Calculations on C6H6BrCuNO4 (P21/c, no. 14) with r²SCAN+rVV10 yield a volume magnetization μ0M of 0.056 T.

Calculations on AgNa3Pu2S6 (C2/m, no. 12) with r2SCAN yield a volume magnetization μ0M of 0.35 T.

Calculations on La11Mg9Ag4 (Cmmm) with r2SCAN yield a volume magnetization μ0M of 0.009 T and a P(EF) of 1 %.

Calculations on FeCoRuGa (F-43m) with r2SCAN yield a volume magnetization μ0M of 1.12 T and a P(EF) of -48 %.

Calculations on CNaNpO5 (Pmn21, no. 31) with r2SCAN yield a volume magnetization μ0M of 0.21 T.

With r2SCAN, we obtain for CoCr4Te8 (P-3m1, no. 164) a volume magnetization μ0M of 0.41 T and a P(EF) of 46 %.

With r2SCAN, we obtain for MnRu5V4 (P4/mmm, no. 123) a volume magnetization μ0M of 0.52 T and a P(EF) of 54 %.

With r²SCAN+U, we obtain for CeF8Li2Y (I-4, no. 82) a volume magnetization μ0M of 0.077 T.

Calculations on L12 Ni3Pd (Pm-3m, no. 221) with r2SCAN yield a volume magnetization μ0M of 0.67 T and a P(EF) of -78 %. Measurements on Ni0.75Pd0.25 (alloy, Fm-3m) find a saturation moment per atom of 0.59 μB.

With r²SCAN+U, we obtain for O3SrV (P21/m, no. 11) a volume magnetization μ0M of 0.15 T.

With r2SCAN, we obtain for Na3PtPu3S8 (R-3m, no. 166) a volume magnetization μ0M of 0.48 T.

With r2SCAN, we obtain for Cu3FeCr8Se16 (P-4m2) a volume magnetization μ0M of 0.37 T and a P(EF) of 40 %.

Calculations on Ru2Te2Y7 (Imm2, no. 44) with r2SCAN yield a volume magnetization μ0M of 0.066 T and a P(EF) of -17 %.

With r²SCAN+U, we obtain for KNpO3 (Pnma, no. 62) a volume magnetization μ0M of 0.29 T.

Calculations on C10Eu (Im-3, no. 204) with r2SCAN yield a volume magnetization μ0M of 0.75 T and a P(EF) of 33 %.

With r2SCAN, we obtain for Fe3Ni13 (P-6m2, no. 187) a volume magnetization μ0M of 1.24 T and a P(EF) of -64 %.

With r²SCAN+rVV10, we obtain for F8Hg2In (C2/m, no. 12) a volume magnetization μ0M of 0.072 T.

Calculations on trimanganese silicide (I4/mmm, no. 139) with r2SCAN yield a volume magnetization μ0M of 0.26 T and a P(EF) of -77 %.

Calculations on Br8In2TlU (P2/m, no. 10) with r²SCAN+rVV10 yield a volume magnetization μ0M of 0.049 T and a P(EF) of -23 %.

Calculations on Fe7Ir (Im-3m, no. 229) with r2SCAN yield a volume magnetization μ0M of 2.38 T and a P(EF) of -66 %.

Calculations on Li3Y2MnS6 (P-1) with r2SCAN yield a volume magnetization μ0M of 0.20 T.

Calculations on HfS8Ti4 (R-3m, no. 166) with r2SCAN yield a volume magnetization μ0M of 0.042 T and a P(EF) of 29 %.

With r2SCAN, we obtain for Ni6ZnAl (P-6m2) a volume magnetization μ0M of 0.32 T and a P(EF) of -59 %.

With r²SCAN+rVV10, we obtain for Ba7Bi2O2Zn (I4/mmm, no. 139) a volume magnetization μ0M of 0.056 T and a P(EF) of -74 %.